Computed values

crystal & symmetry & method & result & experiment \\
\hline
B32 LiIn & - & revPBE & a-axis lattice constant 6.981 Å & a = 6.792 Å (NaTl type, 300 K) \\
cotunnite-type lead bromide & Pnma & vdW-DF-cx & a-axis lattice constant 7.932 Å; b-axis lattice constant 4.711 Å; unit cell dimension c 9.553 Å & a = 8.068, b = 4.767, c = 9.466 Å (on the paper's own axes) \\